[SevenNet-l3i5 (machine-learned potential)] Zr2Ni2Li (P4/mbm): volume per atom = 17 Å³ per atom
[PET-OMAD-S (machine-learned potential)] ZnCuS2 (P-4m2): volume per atom = 18 Å³ per atom
[PBEsol] Mg6Pd2Cu (P-3m1): volume per atom = 17 Å³ per atom
[PET-OMat-S (machine-learned potential)] Ti5Ru4Ga (P4/mmm): volume per atom = 15 Å³ per atom
[PBEsol] V2B3 (Cmcm): volume per atom = 8 Å³ per atom [measured: volume = 8.41 Å³/atom (diffraction)]
[optB88-vdW] AuAlS2 (Ibam): volume per atom = 22 Å³ per atom
[r2SCAN+D3(BJ)-ATM] orthorhombic cadmium stannate: volume per atom = 13 Å³ per atom [measured: volume = 12.51 Å³/atom (diffraction)]
[PET-OMAD-S (machine-learned potential)] Au4Ag2Cd3 (C2/m): volume per atom = 18 Å³ per atom